DFT results

With DFT (PBEsol), we obtain for CdO (space group Fm-3m) a bulk modulus K of 146 GPa. As measured, CdO (Fm-3m) has a bulk modulus of 148 GPa (halite, static compression). With DFT (PBEsol), we obtain for Pb2ZrNbO6 (space group Fm-3m) a bulk modulus K of 178 GPa. Calculations on W₂Mo₅ (space group R3̄m, #166) with EAM (force field) yield a bulk modulus K of 296 GPa. With DFT-LDA, we obtain for LaAsI6 (space group R3) a bulk modulus K of 13 GPa. Calculations on tetragonal TlInTe2 (space group I4/mcm) with PET-OMat-S (machine-learned potential) yield a bulk modulus K of 18 GPa. In the lab, it shows a bulk modulus of 19.4 GPa (tetragonal TlSe-type (B37), powder, high-pressure synchrotron XRD). Calculations on MgCd3Pb2O8 (space group R-3m) with MACE-MPA-0 (machine-learned potential) yield a bulk modulus K of 114 GPa. Calculations on Sn₃PbSeS₃ (space group P4/mmm, #123) with DFT (PBE) yield a bulk modulus K of 53 GPa. With PET-OMat-S (machine-learned potential), we obtain for PdNiAlBi (space group Pmn2₁, #31) a bulk modulus K of 103 GPa. Calculations on PbSi₃C₃Sn (space group Pm, #6) with PET-OMAD-S (machine-learned potential) yield a bulk modulus K of 92 GPa. With MACE-MPA-0+D3(BJ) (machine-learned potential), we obtain for Ti₄Co₄Sb₃As (space group P4̄3m, #215) a bulk modulus K of 192 GPa. With PET-OMat-S (machine-learned potential), we obtain for HfTiMo2Si4 (space group C2/m) a bulk modulus K of 158 GPa. Calculations on Cu₃BrI₂ (space group Imm2, #44) with PET-OMAD-S (machine-learned potential) yield a bulk modulus K of 50 GPa. Calculations on Cd₆SeS₂Te₃ (space group P31m, #157) with Stillinger-Weber (force field) yield a bulk modulus K of 48 GPa. With PET-MAD-S 1.6 (machine-learned potential), we obtain for MgCd₂C₃N₆ (space group C2/m, #12) a bulk modulus K of 95 GPa. With optB88-vdW, we obtain for ZrSn₃Se₈ (space group P3̄m1, #164) a bulk modulus K of 32 GPa. With DFT-LDA, we obtain for ordered BaI₁.₂₅Cl₀.₇₅ (space group Pm, #6) a bulk modulus K of 31 GPa.